First-principles data

[DFT-PBE] orthorhombic ZrTiSi2 (Pmn21), -3% biaxial strain in the (001) plane, indexed on the ordered cell: DOS within ~0.4 eV of EF = 0.364 states/eV per atom
[WC] cubic SiC7 (P-43m): cell volume per atom = 7.0 A^3/atom
[PBE+D3(BJ)] trigonal Mo3TaS6Se2 (P3m1), neutral Mo vacancy (V(Mo)) (site 3 of 3), 36-atom simulation cell, with respect to the elemental phases: defect formation enthalpy ΔHf = 6.76 eV
[DFT-PBEsol] BaMg2 (P63/mmc), (10-10) surface, 5.7 Å film: surface energy per unit area = 0.52 J/m^2
[DFT-PBE] BN (boron nitride), Ge on the B site (Ge(B)) in a sheet, substitution level 1/16: total spin moment ms of the cell = 1 μ_B, largest single-site spin moment (m_max) = 0.178 μ_B
[DFT (r2SCAN)] TiSb2 (titanium diantimonide), (101)-oriented film, t ≈ 11 Å, outermost Sb atoms replaced with Pb: calculated bandgap = 0.00 eV
[vdW-DF-C09] hexagonal NaSnN(11-20) surface (P63mc), 5.0 Å thick film (remark: doubtful: it includes the strain energy of another functional's geometry): surface energy per unit area = 1.03 J/m^2
[PBEsol+D3(BJ)] monoclinic AlBr3 (aluminum tribromide) (C2/m), nanosheet, 3-layer-thick film: calculated bandgap = 3.71 eV
[BLYP] IrCuAl4 (I422), Ni substituting for Cu, 1 in 4: DOS within ~0.4 eV of EF = 0.425 states/eV per atom
[PBE0] GaSb (gallium antimonide): calculated bandgap = 1.50 eV [measured: band gap = 0.72 eV (cubic, 300 K)]
[DFT-PBEsol] MgZnSe2 (R3m), (11-20) surface, 8.2 Å film: conduction band minimum below the vacuum level = 3.73 eV
[DFT-PBEsol] cubic Cs3RbF4 (Pm-3m): lattice parameter a = 5.884 Å
[DFT (r2SCAN)] tetragonal TiNbO4(100) surface (I-4m2), 5.9 Å thick film: net spin moment = 0.08 μB/atom
[DFT (r2SCAN)] monoclinic In2GaAlN4 (P21), neutral interstitial Al (Al(i)), 32-atom simulation cell, with respect to the elemental phases: defect formation enthalpy ΔHf = 4.80 eV
[DFT (r2SCAN)] BiCl3, sheet: calculated bandgap = 3.81 eV
[PET-OMAD-S (machine-learned potential)] tetragonal InGaTe2 (P4/mmm), neutral In vacancy (V(In)), 32-atom simulation cell, with respect to the elemental phases: defect formation enthalpy ΔHf = 0.61 eV
[PBEsol+D3] SiO2 (P6322), Sn substituting for Si, 1 in 12 (remark: doubtful: it includes the strain energy of another functional's geometry): ΔE_sub = 4.46 eV
[PBE0@PBE] trigonal CdZrCSe(11-20) surface (P3m1), 8.0 Å thick film: calculated lowest direct bandgap = 2.479 eV
[DFT (r2SCAN)] Cs2PtCl3F3 (Fmm2), neutral Cl-on-Pt antisite, 36-atom cell (remark: doubtful: the cell's symmetry or starting geometry may have kept it from a lower structure): average nearest-neighbor outward relaxation at the defect site = -0.125 Å, greatest distance moved by any host atom = 0.528 Å
[DFT (r2SCAN)] rock-salt gadolinium monosulfide(110) surface, 9.8 Å thick film (remark: not the ground state; doubtful: it includes the strain energy of another functional's geometry): surface energy per unit area = 1.11 J/m^2
[SevenNet-l3i5 (machine-learned potential)] monoclinic LuYO3 (P2/m): bulk modulus K = 145 GPa
[r2SCAN+D3(BJ)] hcp sodium(0001) surface, 6.2 Å thick film: WF = 3.01 eV [measured: Na (Im-3m): work function = 2.75 eV (very pure sample)]
[DFT-PBEsol] orthorhombic HfTiV2O8 (Immm), N on the O site (N(O)) (next to 1 Ti and 2 V), N doping level: 12.5% (remark: doubtful): average distance from the dopant site to its 3 nearest neighbors = 2.028 Å
[MACE-MPA-0+D3(BJ) (machine-learned potential)] monoclinic GeSiO4 (P2): ΔHf = -2.41 eV atom⁻¹
[r2SCAN+rVV10] ThCr2Si2-type BaPd2As2, Y on the Ba site (Y(Ba)), substitution level 1/5: DOS within ~0.4 eV of EF = 0.412 states/eV per atom
[DFT (LDA)] double perovskite Ba2ScNbO6 (Fm-3m), Ti substituting for Nb, 25% Ti (remark: doubtful: the k-mesh, or the interpolation on it, may be too coarse): total spin moment ms of the cell = 0.011 μ_B, largest single-site spin moment (m_max) = 0.001 μ_B
[DFT (LDA)] rhombohedral TiTaCN (R3m): DOS within ~0.4 eV of EF = 0.335 states/eV per atom
[HSE06@PBE] rutile GeO2 (P42/mnm), (100) surface, 11.1 Å film: calculated lowest direct bandgap = 3.822 eV [measured: bulk GeO2 (rutile, P42/mnm): band gap = 4.68 eV (10 K, optical absorption)]
[vdW-DF2] trigonal Hf2SSe2Te (P3m1), P on the Te site (P(Te)), substitution level 1/4 (remark: doubtful): DOS within ~0.4 eV of EF = 0.164 states/eV per atom
[SCAN] rock-salt PbSe (Fm-3m), (110) surface, 11.0 Å film: E_vac − E_VBM = 4.66 eV
[DFT-PBE] Sc2Al (P63/mmc), Ga substituting for Al, 1 in 12 (remark: doubtful): DOS within ~0.4 eV of EF = 1.061 states/eV per atom
[r2SCAN+rVV10] face-centered cubic cobalt(110) surface, 7.5 Å thick film: net spin moment = 1.87 μB/atom